At the r2SCAN+SOC level, MoPt2 (space group No. 71) shows a volume of 15 A^3/atom. In the lab, MoPt2 (Immm) shows a volume of 14.77 Å³/atom (diffraction).
According to PET-OMAD-S (machine-learned potential), Hf2RuPd (space group No. 225) has a bulk elastic modulus of 173 GPa.
At the PBE0 level, Al2BP3 (space group No. 156) (at p = 4.5 GPa) shows a calculated smallest valence-to-conduction band gap at the same k-point of 2.941 eV.
At the DFT (PBEsol) level, Ca2HfZrN4 (space group No. 10) shows a volume of 13 A^3/atom.
According to r2SCAN+D3(BJ), SiP (silicon phosphide) (space group No. 166) (at p = 1.5 GPa) has a volumetric change of -3.684 %.
At the HSE06 hybrid DFT level, GaAl2P2As (space group No. 44) shows a calculated smallest valence-to-conduction band gap at the same k-point of 2.388 eV.
According to PET-OMAD-S+D3(BJ) (machine-learned potential), wurtzite boron phosphide ([0001] axis strained uniaxially by +1.6%) has an energy relative to the unstrained structure of 3.842 meV per atom and a σ (uniaxial, tension positive) of 6.556 GPa.
According to SOGGA, CoCrO3 (space group No. 148) has a volume of 9 A^3/atom.